{"compound": "ZrPd2Cu", "space_group": "I4/mmm, No. 139", "method": "PET-MAD-S 1.6 (machine-learned potential)", "C44 [GPa]": 68.51, "Voigt-Reuss-Hill Poisson ratio ν_VRH": 0.331, "longitudinal sound speed in the polycrystalline material [km s⁻¹]": 4.772, "S-wave velocity of the polycrystalline material [km s⁻¹]": 2.398, "elastic Debye temperature θD [K]": 321.7}
{"compound": "MgCuAs", "space_group": "P3m1, No. 156", "method": "PET-OMat-S (machine-learned potential)", "C44 [GPa]": 7.57, "Voigt-Reuss-Hill Poisson ratio ν_VRH": 0.343}
{"compound": "IrCo7", "space_group": "R-3m, No. 166", "method": "SevenNet-0 (machine-learned potential)", "C44 [GPa]": 57.32, "Voigt-Reuss-Hill Poisson ratio ν_VRH": 0.358, "longitudinal sound speed in the polycrystalline material [km s⁻¹]": 5.496, "S-wave velocity of the polycrystalline material [km s⁻¹]": 2.583, "elastic Debye temperature θD [K]": 382.3}
{"compound": "LuPO4", "space_group": "P4/nbm", "measured": "LuPO4 (I41/amd): Poisson's ratio 0.31 (Hill average of elastic constants measured by Brillouin scattering), longitudinal speed of sound 6.396 km/s (single crystal, Hill average of earlier measured single-crystal elastic constants), transverse speed of sound 3.35 km/s (as a Hill average, from the elastic constants), Debye temperature 495 K (as a Hill average, from the elastic constants)", "method": "MACE-MPA-0 (machine-learned potential)", "C44 [GPa]": 100.2, "Voigt-Reuss-Hill Poisson ratio ν_VRH": 0.313, "longitudinal sound speed in the polycrystalline material [km s⁻¹]": 6.011, "S-wave velocity of the polycrystalline material [km s⁻¹]": 3.134, "elastic Debye temperature θD [K]": 475.2}
{"compound": "Y3PtIn3Sn2", "space_group": "P-62m, No. 189", "method": "MACE-MPA-0 (machine-learned potential)", "C44 [GPa]": 37.31, "Voigt-Reuss-Hill Poisson ratio ν_VRH": 0.327, "longitudinal sound speed in the polycrystalline material [km s⁻¹]": 3.657, "S-wave velocity of the polycrystalline material [km s⁻¹]": 1.856, "elastic Debye temperature θD [K]": 212.5}
{"compound": "Ir8Ni", "space_group": "I4/mmm, No. 139", "method": "SevenNet-0 (machine-learned potential)", "C44 [GPa]": 90.94, "Voigt-Reuss-Hill Poisson ratio ν_VRH": 0.401, "longitudinal sound speed in the polycrystalline material [km s⁻¹]": 4.429, "S-wave velocity of the polycrystalline material [km s⁻¹]": 1.798, "elastic Debye temperature θD [K]": 250.3}
{"compound": "MgPt4Pd4", "space_group": "I4/mmm, No. 139", "method": "MACE-MPA-0 (machine-learned potential)", "C44 [GPa]": 96.79, "Voigt-Reuss-Hill Poisson ratio ν_VRH": 0.343, "longitudinal sound speed in the polycrystalline material [km s⁻¹]": 4.205, "S-wave velocity of the polycrystalline material [km s⁻¹]": 2.053, "elastic Debye temperature θD [K]": 275.5}
{"compound": "Mn6Ge2P", "space_group": "P-62m, No. 189", "method": "MACE-MPA-0 (machine-learned potential)", "C44 [GPa]": 101.8, "Voigt-Reuss-Hill Poisson ratio ν_VRH": 0.271, "longitudinal sound speed in the polycrystalline material [km s⁻¹]": 5.432, "S-wave velocity of the polycrystalline material [km s⁻¹]": 3.046, "elastic Debye temperature θD [K]": 430.1}